First-principles data

Calculations on the (010) ordered TiSi0.5Ge0.5 surface (space group Cmmm, #65) (8.6 Å slab) with revPBE yield a calculated band gap of 0.00 eV.

Calculations on Pt2Cu3La (space group P6/mmm, #191) with PET-OMat-S (machine-learned potential) yield an elastic constant C44 of 47.79 GPa, a highest zone-centre vibration of the computed cell of 224.6 cm⁻¹, an energy of mixing from LaCu5 and LaPt5 in the P6/mmm structure of -131.2 meV/atom, a Poisson's ratio (Hill average) of 0.334, a longitudinal speed of sound in a polycrystal of 4.031 km/s and a transverse speed of sound in a polycrystal of 2.011 km/s.

Calculations on phosphorus-site germanium (site 2 of 4) in B2Al3P4As (space group R3m, #160) (on 1 of 16 sublattice sites) with r²SCAN (remark: doubtful) yield a substitution energy of 0.94 eV.

With r²SCAN, we obtain for Co substituting for Fe in Zr2Fe (space group I4/mcm) (1 in 8) a lattice constant a of 6.233 Å, a lattice constant c of 5.733 Å, a mean distance from the doped site to its 10 nearest neighbours of 2.738 Å and a change in volume per atom of 0.018 %.

Calculations on the (010) GeSiC surface (space group Imm2, #44) (3.4 Å slab) with GGA-PBEsol yield an electron affinity of 3.69 eV.

With LDA, we obtain for the (110) surface of Co (space group Fm-3m) (7.4 Å film) a net magnetic moment of 1.66 μB/atom.

Calculations on a slab model of the (110) surface of CoHfSi (ca. 8 Å thick, in the ordered crystal's own setting) with GGA-PBEsol yield a net magnetic moment of 0.00 μB/atom.

Calculations on a neutral nitrogen-site vacancy (site 3 of 3) in ordered Ta0.2Nb0.8N (space group P-6m2, #187) (supercell size: 40 atoms, reference: pure elements) with SevenNet-0 (machine-learned potential) yield a formation energy of 3.18 eV.

With SevenNet-0 (machine-learned potential), we obtain for Pt3CaSrO8 (space group R3m, #160) a transverse speed of sound in a polycrystal of 2.266 km/s and an elastic Debye temperature of 313.6 K.

Calculations on a neutral Ge vacancy (site 2 of 3) in a sheet of GeP (36-atom cell) with GGA-PBE (remark: doubtful) yield a work function of 5.47 eV.

With GGA-PBE, we obtain for ZnNa2GeO4 (space group C2/m, #12) a lowest optical phonon at the zone centre (negative if imaginary) of 146.2 cm⁻¹.

Calculations on a neutral boron interstitial defect in Al6ThLu (space group P-6m2, #187) (supercell size: 24 atoms, reference: pure elements) with r²SCAN yield a formation energy of 1.19 eV.

With r²SCAN, we obtain for SnHfO4 (space group P2_1/m, #11) (remark: doubtful: it includes the strain energy of another functional's geometry) a formation energy of -2.73 eV/atom.

Calculations on a neutral Te-on-In antisite in InGaSeTe (space group R3m) (under +1% of biaxial strain in the (0001) plane (on the ordered crystal's own axes), 28-atom cell) with PBE+D3(BJ) (remark: doubtful) yield a net spin moment of the cell of 0.243 μB and a largest spin moment on one atom of 0.039 μB.

With GGA-PBEsol, we obtain for Zn2SrP2 (space group P-3m1, #164) a lattice constant a of 4.042 Å and a lattice constant c of 7.008 Å. Measurements on it find a = 4.1 Å (powder, Guinier X-ray diffraction).

With GGA-PBEsol, we obtain for AuTe2I (space group Pmma, #51) a lattice constant a of 12.38 Å, a lattice constant b of 4.074 Å, a lattice constant c of 4.736 Å, a density of 8.048 g/cm³, a mean distance to the nearest neighbour of 2.848 Å and a mean distance from Te to its 3 nearest neighbours of 2.731 Å. Experimentally, AuTe2I (Pmma) has a = 12.579, b = 4.056, c = 4.741 Å (diffraction, on the paper's own axes).